First-principles data

With DFT (PBE), we obtain for ScIn2AlO6 (P-6m2) a theoretical direct band gap of 2.363 eV.

Calculations on the lithium fluoride LiF with GLLB-SC yield an effective mass of electrons of 0.91 m_0.

With DFT (r2SCAN), we obtain for wurtzite Si0.5Ge0.5 (P6_3mc, hexagonal) (+1.2% equibiaxial strain in (0001)) (remark: without LO-TO splitting) a highest-frequency Γ mode without LO–TO splitting of 410 cm-1. Experimentally, Si0.5Ge0.5 (diamond-type random alloy, Fd-3m) has a highest zone-centre phonon of 490 cm⁻¹ (film, 300 K, Raman scattering).

With PBE+U, we obtain for LiCoRhF6 (P42nm) a magnetization M of 0.33 μB per atom.

With DFT (PBE), we obtain for Fe2WMoO8 (P2) (+1.6% biaxial strain in the (010) plane) an atomic volume of 11.3 Å3/atom.

With DFT (PBEsol), we obtain for CoAgNi intermetallic (P3m1, trigonal) (uniaxially strained by -2.25% along [0001]) (remark: doubtful) a mean density of states in a window of roughly ±0.4 eV centred on E_F of 1.083 states/eV per atom, a highest spin moment of any atom of 1.808 μB, an elastic strain energy of 5.166 meV/atom and a uniaxial stress (+ tensile, − compressive) of -5.570 GPa.

Calculations on ordered W0.5Mo0.5S2 (P-6m2, hexagonal) (-2.4% equibiaxial strain in (0001)) with PBE+D3(BJ) yield an effective mass of electrons of 0.47 m_0.

With rev-vdW-DF2, we obtain for Au9Ag2CuIn3 (P3m1) (at 8 GPa) an atomic volume of 18.9 Å3/atom.

Calculations on the strontium cadmium iridium oxide Sr3CdIrO6 (R-3c, rhombohedral) (-1.6% equibiaxial strain in (0001)) with DFT (LDA) yield a lattice parameter a of 9.259 Å, a c lattice constant of 11.71 Å, a ρ of 7.607 g/cm^3, an average nearest-neighbor distance of 2.151 Å, a shortest O nearest-neighbour distance of 1.996 Å and a first-shell O bond distance (max.) of 1.996 Å. In the lab, unstrained Sr3CdIrO6 (R-3c) shows a = 9.657 Å (powder).

Calculations on PbZrO2Se (P4/mmm, tetragonal) with PET-OMat-S (machine-learned potential) (remark: without LO-TO splitting) yield a highest-frequency Γ mode without LO–TO splitting of 380 cm-1.

With DFT (PBEsol), we obtain for ordered Hf0.5Ti0.5O2 (I-4m2, tetragonal) (uniaxially strained by +1% along [001]) a mean transverse strain ε_trans of -0.305 %.

Calculations on Ni2CuSn (Amm2) with DFT (PBEsol) yield a mean density of states in a window of roughly ±0.2 eV centred on E_F of 0.612 states/eV per atom.

With PET-MAD-S 1.6 (machine-learned potential), we obtain for Ti8CN3 (C222, orthorhombic) (+3% equibiaxial strain in (001)) an elastic strain energy of 21.26 meV/atom and an avg. in-plane stress (+ = tension) of 8.623 GPa.

Calculations on the nickel oxide NiO (R-3m, rhombohedral) with hybrid DFT (HSE06) yield a theoretical bandgap of 4.54 eV. As measured, NiO (R-3m) has a band gap of 4.0 eV (powder, O K-edge x-ray emission and absorption).

With DFT (r2SCAN), we obtain for RuNiSi2 (P21) (-3% uniaxial strain along [001], other dimensions held) a theoretical bandgap of 0.00 eV.

With PET-OMAD-S (machine-learned potential), we obtain for In3SbS3 (R3c, rhombohedral) a polycrystalline shear modulus in the Voigt-Reuss-Hill approximation of 20.25 GPa, a polycrystalline Young's modulus (Hill) of 52.85 GPa, a second-order elastic constant C11 of 79.77 GPa, a second-order elastic constant C12 of 24.98 GPa, a second-order elastic constant C13 of 33.27 GPa and a second-order elastic constant C33 of 64.18 GPa.